DFT results

[HISS] zinc blende cadmium(II) sulfide (space group No. 216): calculated band gap = 2.57 eV [observed: band gap = 2.48 eV (cubic)]
[HSE06] ZrNb₃C₂N₂ (space group No. 156): calculated band gap = 0.00 eV
[r2SCAN] ordered MgSe₀.₅Te₀.₅ (space group No. 166), (0001) biaxial strain, ε = -2.4%: calculated band gap = 0.82 eV
[PBEsol] Ga5C3N (space group P63mc), on the lattice of Al5C3N: calculated band gap = 0.51 eV
[LDA] ScIrGa₂ (space group No. 63), uniaxial strain ε = +3% along [010]: calculated band gap = 0.00 eV
[MN15-L] GaAlBP₃ (space group No. 44), at the lattice parameters of GaAlBAs₃: calculated band gap = 1.49 eV
[PBEsol] γ-TaNO: calculated band gap = 2.22 eV [observed: band gap = 2.03 eV (powder, optical)]
[SCAN] CuO (copper(II) oxide) (space group No. 131), uniaxial strain ε = +2.4% along [001]: calculated band gap = 0.00 eV
[B1WC] Ga₂Se₂Te (space group No. 109), (100) biaxial strain, ε = +1.5%: calculated band gap = 2.48 eV
[HSE06] L12 CrPt₃ (space group No. 221), (110) biaxial strain, ε = +1.5%: calculated band gap = 0.00 eV
[HSE06] BaZnO₂ (barium zincate) (space group No. 63): calculated band gap = 3.85 eV
[HSE06] SnGe₄Pb (space group No. 156): calculated band gap = 0.00 eV
[DD-r²SCANH+SOC] TaNbCo₂Si₂ (space group No. 115), (001) biaxial strain, ε = -1.5% (remark: doubtful: the step to a band edge, which was taken from another method's bands, may not hold here): calculated band gap = 1.35 eV
[HISS] NiAs-type RhBi (space group P63/mmc): calculated band gap = 0.00 eV [observed: band gap = 0 eV (B8_1, a metal, no gap)]
[HSE06] BaTiO3 (space group Amm2), +3% shear strain between [010] and [001]: calculated band gap = 3.54 eV [observed: unstrained BaTiO3 (tetragonal, P4mm): band gap = 3.3 eV]
[LDA] Sb2Se2Te (space group R3m), +0.5% uniaxial strain along [0001]: calculated band gap = 0.32 eV